DFT (r2SCAN) gives a Cs₄BeP₂(112̄0) slab in R3̄m, #166 (film 14.9 angstroms in thickness) a calculated smallest direct gap of 0.940 eV.
DFT-PBEsol gives a Cu₂HfS₃(1 1 0) slab in C2/m, #12 (film 3.6 angstroms in thickness) a calculated smallest direct gap of 1.229 eV.
hybrid DFT (HSE06) predicts that an ordered In₀.₅Ga₀.₅As(1 1 0) slab in I4̄2d, #122 (film 10.4 angstroms in thickness) has a calculated smallest direct gap of 1.435 eV. In the lab, bulk In0.5Ga0.5As (alloy, F-43m) shows a band gap of 0.81 eV.
hybrid DFT (HSE06) gives the (001) surface of SiGe in Fmmm (14.6 Å film, hydrogen-capped) a calculated smallest direct gap of 1.154 eV.
sX-LDA gives the (010) surface of AgIn2Te3I in Cm (11.1 Å film) a calculated smallest direct gap of 0.932 eV.
TASK predicts that a Cs₂Al₂P₂S(0 1 0) slab in C2/m, #12 (film 5.9 angstroms in thickness) has a calculated smallest direct gap of 2.493 eV.
HSE12 gives a CsRbPdSe₂(0 1 0) slab in Imm2, #44 (film 19.0 angstroms in thickness) a calculated smallest direct gap of 1.934 eV.
hybrid DFT (HSE06) gives a KTlCu₂Cl₄(0 1 0) slab in I222, #23 (film 18.4 angstroms in thickness) a calculated smallest direct gap of 4.078 eV.
DFT (r2SCAN) predicts that the (100) surface of Mg2AgGaS4 in I-42m (5.7 Å film) has a calculated smallest direct gap of 2.189 eV.
rVV10 predicts that a two-dimensional crystal of WSSe in Pmma, #51 (4 ML) has a calculated smallest direct gap of 1.331 eV. Experiment gives WSSe (alloy, P63/mmc) an optical gap of 1.77 eV (1 layer, micro-photoluminescence peak).
HISS predicts that a GaAlPSb(0 1 0) slab in Cm, #8 (film 6.1 angstroms in thickness) has a calculated smallest direct gap of 1.559 eV.
hybrid DFT (HSE06) gives Sc₂CS in P6₃/mmc, #194 (remark: doubtful) a calculated smallest direct gap of 1.339 eV.
DFT (LDA) gives a Pb₃Sn₂Se₂Te₃(1 1 0) slab in C2/m, #12 (film 8.3 angstroms in thickness) a calculated smallest direct gap of 0.789 eV.
DFT (LDA) predicts that a BiIn₃S₆(0 1 0) slab in P2₁/m, #11 (film 3.9 angstroms in thickness) has a calculated smallest direct gap of 1.740 eV.
HSEsol predicts that the (010) surface of Pb3SnS4 in P21/m (4.1 Å film) has a calculated smallest direct gap of 2.300 eV.
TM gives a thallium chloroplatinate(1 1 1) slab in Fm3̄m, #225 (film 22.4 angstroms in thickness) a calculated smallest direct gap of 1.932 eV.
DFT (r2SCAN) gives a GaAl₂PSb₂(1 0 0) slab in Imm2, #44 (film 10.5 angstroms in thickness) a calculated smallest direct gap of 1.259 eV.
HSE06+D3(BJ) predicts that gallium(II) selenide in C2/m, #12 has a calculated smallest direct gap of 2.162 eV. As measured, GaSe (ε, P-6m2) has a smallest direct gap of 2.03 eV (single crystal, 300 K, from excitonic lineshape fit to absorption edge, E perpendicular to c, optical absorption).
DFT-PBEsol predicts that a BeZnTe₂(0 1 0) slab in Pmc2₁, #26 (film 21.4 angstroms in thickness) has a calculated smallest direct gap of 1.869 eV.
DFT-PBEsol predicts that the (100) surface of Ca2SnS4 in Pbam (10.6 Å film) has a calculated smallest direct gap of 0.936 eV.
hybrid DFT (HSE06) predicts that half-Heusler NbCoGe has a calculated smallest direct gap of 1.999 eV.
DFT-PBEsol predicts that a Cs₂PbCl₂At₂(1 0 0) slab in I4/mmm, #139 (film 8.5 angstroms in thickness) has a calculated smallest direct gap of 2.199 eV.
PBEsol+D3(BJ) predicts that a BaGaAl(1 0 0) slab in P4/nmm, #129 (film 4.4 angstroms in thickness) has a calculated smallest direct gap of 0.253 eV.
hybrid DFT (HSE06) predicts that a Rb₄HfTe₄(1 1 0) slab in I4̄2m, #121 (film 10.5 angstroms in thickness) has a calculated smallest direct gap of 3.034 eV.